- InAl₂N₃ (#119), -1.5% biaxial strain in the (001) plane: DFT-PBEsol total energy per atom referenced to zero strain 3.712 meV atom⁻¹, mean in-plane stress (negative in compression) -3.342 GPa
- PbCdSe₂ (#166): DFT-PBE hole conductivity effective mass (directional harmonic mean) 0.454 m0, shear modulus (VRH average) 21.34 GPa, aggregate Young's modulus Y (VRH) 56.52 GPa, elastic tensor component C11 80.74 GPa, elastic tensor component C12 40.72 GPa, elastic tensor component C13 40.32 GPa
- bcc In: DFT (r2SCAN) volume per atom 26.7 Å3/atom; vs observed: In (I4/mmm): volume 26.02 Å³/atom (diffraction)
- B2AsSb (P-4m2), +3% biaxial strain in the (100) plane: rev-vdW-DF2 volume per atom 16.9 Å3/atom
- B2 W₀.₅Mo₀.₅: DFT-PBE electronic DOS in a window of about ±0.2 eV centered on the Fermi energy 0.524 states/eV per atom, mean Fermi speed 6.204 10⁵ m/s, shear modulus (VRH average) 135.0 GPa, aggregate Young's modulus Y (VRH) 349.2 GPa, elastic tensor component C11 491.7 GPa, elastic tensor component C12 177.9 GPa
- β1-Ni₃Si, at 3 GPa: DFT-PBEsol (remark: doubtful) electronic DOS in a window of about ±0.2 eV centered on the Fermi energy 0.451 states/eV per atom
- Bi₂O₂S (#164): GW (G₀W₀@PBE) calculated energy band gap 2.06 eV
- C15 YRh₂: DFT-PBE electronic DOS in a window of about ±0.2 eV centered on the Fermi energy 0.595 states/eV per atom
- CaF₂ (#225), -0.5% biaxial strain in the (001) plane: DFT-PBE calculated minimum direct band gap 7.475 eV; vs observed: unstrained CaF2 (Fm-3m): smallest direct gap 12.1 eV (far-UV reflectance)
- BaAlSi (#187): optB88-vdW volume per atom 28.0 Å3/atom
- rock-salt NbC (#225): DFT (r2SCAN) volume per atom 11.3 Å3/atom; vs observed: volume 11.16 Å³/atom (diffraction)
- WMoC (#156), on the lattice of HfMoC: DFT (r2SCAN) lowest zone-center optical phonon frequency (negative if imaginary) 123.8 cm^-1, phonon contribution to the basal-plane electrical resistivity at 300 K 33.84 μΩ cm, phonon resistivity ρ_ph parallel to c at T = 300 K 22.86 μΩ cm, λ_e-ph 0.905, electron mean free path at 300 K 2.940 nm
- TaV₂B₆ (#166): DFT-PBE (remark: doubtful: it includes the strain energy of another functional's geometry) energy of mixing ΔE_mix (reference states: TaB₂ and VB₂, both in space group P6/mmm) 17.59 meV atom⁻¹
- wurtzite ZnS (#186): DFT-PBEsol energy difference ΔE with respect to the zincblende phase 2.80 meV atom⁻¹
- fcc Ir, +1.2% uniaxial strain along [001]: DFT (r2SCAN) room-temperature resistivity 4.9 μΩ cm; vs observed: unstrained Ir (Fm-3m): resistivity 4.71 μΩ cm (wrought metal)
- TiTaWAl5 (P4/mmm): DFT-PBEsol (remark: without LO-TO splitting) highest Γ-point phonon frequency 337 cm^-1
- AuSn3 (Pm-3m): PET-OMAD-S (machine-learned potential) elastic tensor component C11 60.64 GPa, elastic tensor component C12 64.50 GPa, elastic tensor component C44 12.51 GPa
- AlB2-type TaB₂ (#191): DFT-PBEsol volume per atom 9.0 Å3/atom; vs observed: volume 8.98 Å³/atom (diffraction)
- VNb2CN2 (P-6m2): DFT-PBEsol lowest zone-center optical phonon frequency (negative if imaginary) 164.2 cm^-1, phonon contribution to the basal-plane electrical resistivity at 300 K 11.79 μΩ cm, phonon resistivity ρ_ph parallel to c at T = 300 K 72.69 μΩ cm, λ_e-ph 0.223, electron mean free path at 300 K 9.296 nm
- Sr₂PBr (#166): DFT-PBEsol low-frequency dielectric constant 12.5
- hexagonal close-packed Ru: DFT-PBEsol a 2.689 angstrom, c-axis lattice parameter 4.249 angstrom, mass per unit volume 12.62 g/cc, mean nearest-neighbor separation 2.631 angstrom, shortest Ru nearest-neighbour distance 2.631 angstrom, largest Ru–ligand distance in the first coordination shell 2.689 angstrom; vs observed: a = 2.71, c = 4.28 Å (hcp, 298 K), density 12370 kg/m³ (293 K)
- B2 LuMg: DFT-PBEsol (remark: without LO-TO splitting) highest Γ-point phonon frequency 226 cm^-1
- Na₂HgO₂ (#139): HSE06@PBE calculated energy band gap 3.09 eV
- CaZn₂P₂ (#164), -3% uniaxial strain along [0001], other dimensions held: DFT (r2SCAN) calculated minimum direct band gap 1.269 eV